Calculated properties

We ran r²SCAN on GeSi$_{5}$ (#119) (at p = 2 GPa) and found that its cell length a is 3.847 Å, its cell length c is 16.28 Å, its ρ$_{calc}$ is 2.936 g cm⁻³, its average nearest-neighbor distance is 2.348 Å, its shortest Si–neighbor distance in the first coordination shell is 2.342 Å and its largest Si–ligand distance in the first coordination shell is 2.374 Å.
When Al$_{6}$ZnSiN$_{8}$ (#111) is calculated with PET-MAD-S 1.6 (machine-learned potential), the lowest optical phonon frequency at Γ (imaginary shown as negative) is 183.6 cm^-1, the directionally averaged lattice thermal conductivity κ$_{L}$ at 300 K is 62.02 W/mK, the lattice thermal conductivity κ$_{⊥}$ (normal to c) at 300 K is 65.83 W/mK, the c-axis lattice thermal conductivity at 300 K is 54.39 W/mK and the isotopically pure lattice thermal conductivity κ$_{pure}$ at 300 K, averaged over x, y and z is 65.00 W/mK.
When MoW$_{2}$Si (#40) is calculated with SG4 (remark: doubtful), the DOS near E$_{F}$ (about ±0.2 eV) is 0.445 states/eV per atom.
When SnCuTi$_{2}$ (#123) is calculated with HSE12s, the volume is 16.6 Å^3/atom.
We ran PET-OMAD-S (machine-learned potential) on YBS$_{3}$ (#12) (+2.25% equibiaxial strain in (001), other strain components zero) and found that its lowest optical phonon frequency at Γ (imaginary shown as negative) is 94.51 cm^-1.
We ran rVV10 on h-BN (shear strain of +4.5% between the [0001] and [1$\bar{1}$00] directions) and found that its calculated direct band gap is 4.400 eV. In experiments on BN (hexagonal (h-BN), P63/mmc), the smallest direct gap is 6.45 eV (film, doped, 300 K, photocurrent excitation spectroscopy).
When Mg8Cu2AlZn (P422) is calculated with r²SCAN, the DOS near E$_{F}$ (about ±0.4 eV) is 0.341 states/eV per atom.
We ran evGW@r2SCAN on BaLi$_{4}$P$_{2}$ (#166) and found that its calculated direct band gap is 2.397 eV.